Calculated properties

r²SCAN+D4 run on NH4P (P21/c) finished: cell volume per atom = 11.0 Å3/atom
GGA-PBE run on PuRh3 (Pm-3m) finished: cell volume per atom = 16.5 Å3/atom; vs expt.: volume 16.11 Å³/atom (diffraction)
r²SCAN+rVV10 run on TlC19F5 (P1), no spin finished: cell volume per atom = 10.9 Å3/atom
r²SCAN run on β-SO3 (P21/c) finished: cell volume per atom = 13.9 Å3/atom; vs expt.: volume 13.78 Å³/atom (diffraction)
GGA-PBEsol run on Ir2ThB2 (Fddd) finished: cell volume per atom = 14.8 Å3/atom
r²SCAN run on Ti3Hf2Si3 (P63/mcm) finished: cell volume per atom = 17.0 Å3/atom
r²SCAN+rVV10 run on TlSbF6 (R-3) finished: cell volume per atom = 15.3 Å3/atom
r²SCAN run on TiCuNaS3 (Pnma) finished: cell volume per atom = 19.4 Å3/atom
r²SCAN run on CrTaGe (P-62m) finished: cell volume per atom = 15.2 Å3/atom
r²SCAN run on PtPd2Co2 (I4/mmm) finished: cell volume per atom = 13.6 Å3/atom
GGA-PBE run on Ta2Ba3O8 (R-3) finished: cell volume per atom = 18.0 Å3/atom
r²SCAN run on Cs2SeO3 (Pnma) finished: cell volume per atom = 25.1 Å3/atom
r²SCAN run on ThPt2Cu (P63/mmc) finished: cell volume per atom = 19.4 Å3/atom
r²SCAN run on ordered Sr0.5Ca0.5F2 (P21/m) finished: cell volume per atom = 13.5 Å3/atom
HSE06+D3 run on BiCaO2Cl (I4mm) finished: cell volume per atom = 17.6 Å3/atom
r²SCAN run on ZnPt2Ca2 (Fdd2) finished: cell volume per atom = 21.1 Å3/atom
HSEsol run on Pd(CN)2 (Cmmm) finished: cell volume per atom = 20.2 Å3/atom
r²SCANh run on CdMg5S6 (P-3m1) finished: cell volume per atom = 18.0 Å3/atom
r²SCAN+rVV10 run on SbTe2 (C2/m) finished: cell volume per atom = 33.3 Å3/atom
r²SCAN+rVV10 run on CdSrI4 (C2/m) finished: cell volume per atom = 40.6 Å3/atom
r²SCAN run on Nb3B4As (P-6m2) finished: cell volume per atom = 11.1 Å3/atom
r²SCAN run on Rh5Sr8 (Pm-3m) finished: cell volume per atom = 29.3 Å3/atom
r²SCAN+rVV10 run on ThCl2F2 (P21/m) finished: cell volume per atom = 19.6 Å3/atom
r²SCAN run on SnPdCa (Pnma) finished: cell volume per atom = 22.6 Å3/atom